| Crystal | Symmetry | Case | lab value | Functional | Remark | Computed E_g [eV] |
|---|---|---|---|---|---|---|
| CoNb₆ | I4/mmm, No. 139 | uniaxial strain ∥ [001]: +1.5% | - | TASK | - | 0.00 |
| TaNiGa | Cmcm, No. 63 | -3% equibiaxial strain in (010), other strain components zero | - | HSE06 | - | 0.00 |
| Nb₅W₄Co | P4/mmm, No. 123 | (100) biaxial strain, ε = -1.5% | - | r2SCAN | not the ground state; doubtful | 0.00 |
| GaB₂As₂Sb | Imm2, No. 44 | - | - | HSE06 | - | 0.00 |
| Ag₂HgSiS₃Se | Cm, No. 8 | - | - | GW (G0W0 from PBE) | - | 1.00 |
| Ti3V3C4 | P3m1 | - | - | HSE06 | - | 0.00 |
| C₆N₄ | P2₁/c, No. 14 | - | - | HSE06+D3 | - | 3.24 |
| NbTiMoS₆ | P3m1, No. 156 | - | - | HSE06 | - | 0.00 |
| Ca2TeF2 | P-3m1 | - | - | HSE06 | - | 2.42 |
| Zr2Nb2Cr6CoNi | P2/m | - | - | HSE06 | - | 0.00 |
| HfSn3O8 | P2 | at 3 GPa | - | r2SCAN | - | 3.18 |
| MgGeO3 | P4mm | - | MgGeO3 (Pbca): optical gap = 5.68 eV (polycrystal, 295 K, diffuse reflectance) | HSE06 | - | 3.40 |